Experiment gives LaNbO4 (C2/c) a volume of 13.95 Å³/atom (diffraction). With PBE, we obtain for LaNbO4 [P-4m2] a volume per atom of 13 Å³ per atom.

Calculations on VTiCN [R3m, #160] ([0001] axis strained uniaxially by +1.2%) with PET-OMAD-S (machine-learned potential) yield a volume per atom of 9 Å³ per atom.

Experiment gives unstrained MoB2 (P6/mmm) a volume of 8.36 Å³/atom (diffraction). Calculations on MoB2 [P63/mmc, #194] ([1-100] axis strained uniaxially by +2.25%) with r2SCAN yield a volume per atom of 9 Å³ per atom.

Experiment gives unstrained WSi2 (I4/mmm) a volume of 13.48 Å³/atom (diffraction). Calculations on tetragonal WSi2 ([001] axis strained uniaxially by +2%) with PET-OMat-S (machine-learned potential) yield a volume per atom of 14 Å³ per atom.

Measurements on SrTiO3 (Pm-3m) at ambient pressure find a volume of 11.85 Å³/atom (diffraction). With PET-OMat-S (machine-learned potential), we obtain for SrTiO3 [P4mm, #99] (external pressure of 5 GPa) a volume per atom of 12 Å³ per atom.

With MACE-MPA-0 (machine-learned potential), we obtain for TaMnCoAl [F-43m, #216] ([110] axis strained uniaxially by -0.75%) a volume per atom of 13 Å³ per atom.

With PBE, we obtain for Er2TbFe [Pnma, #62] a volume per atom of 25 Å³ per atom.

With PBEsol+D3, we obtain for SeS [C2, #5] (ordered C2 structure with 100% unlike-atom pairs) a volume per atom of 22 Å³ per atom.

Calculations on Mg6ZnSe7 [R-3m] with PBE yield a volume per atom of 21 Å³ per atom.

Measurements on unstrained Si3N4 (P63/m) find a volume of 10.42 Å³/atom (diffraction). With PET-OMat-S (machine-learned potential), we obtain for beta-Si3N4 [P63/m, #176] ((0001)-plane biaxial strain: +1.5%) a volume per atom of 11 Å³ per atom.

With PET-OMAD-S (machine-learned potential), we obtain for InGaAlAs3 [Fdd2, #43] a volume per atom of 24 Å³ per atom.

As measured, Li8SnO6 (R-3) has a volume of 8.77 Å³/atom (diffraction). With PBE, we obtain for Li8SnO6 [R-3, #148] a volume per atom of 9 Å³ per atom.

Measurements on YIr (Pm-3m) find a volume of 19.65 Å³/atom (diffraction). With PBEsol, we obtain for B2 YIr [Pm-3m, #221] a volume per atom of 19 Å³ per atom.

In the lab, VP (P63/mmc) shows a volume of 13.62 Å³/atom (diffraction). With LDA, we obtain for NiAs-type VP a volume per atom of 13 Å³ per atom.

With PET-OMAD-S (machine-learned potential), we obtain for Hf4Co7Ge6 [Im-3m, #229] (external pressure of 2.5 GPa) a volume per atom of 13 Å³ per atom.

With PET-OMat-S (machine-learned potential), we obtain for La2CoTiO6 [Fm-3m, #225] a volume per atom of 12 Å³ per atom.

Calculations on Mg2ZnCl6 [C2/m, #12] ((001)-plane biaxial strain: +2%) with PBE+D3(BJ) yield a volume per atom of 22 Å³ per atom.

With PBE, we obtain for Hg2CdSTe2 [Imm2, #44] a volume per atom of 33 Å³ per atom.

With PBEsol, we obtain for CaTiMoO6 [P312, #149] ([0001] axis strained uniaxially by +1%) a volume per atom of 13 Å³ per atom.

With SevenNet-0 (machine-learned potential), we obtain for Ca2TiSnO6 [P4/mmm, #123] a volume per atom of 13 Å³ per atom.

When unstrained Mo3Ga (Pm-3n) is measured, the volume is 15.11 Å³/atom (300 K, diffraction). Calculations on A15 Mo3Ga [Pm-3n, #223] ((001)-plane biaxial strain: +1.5%) with MACE-MPA-0 (machine-learned potential) yield a volume per atom of 16 Å³ per atom.

In experiments on PbTiO3 (P4mm), the volume is 12.63 Å³/atom (diffraction). Calculations on cubic PbTiO3 [Pm-3m, #221] with WC yield a volume per atom of 12 Å³ per atom.

Experimentally, CdTe (F-43m) has a volume of 34.01 Å³/atom (diffraction). With PET-OMAD-S (machine-learned potential), we obtain for wurtzite CdTe a volume per atom of 34 Å³ per atom.

Calculations on AgB3P3 [Pm, #6] with LDA yield a volume per atom of 16 Å³ per atom.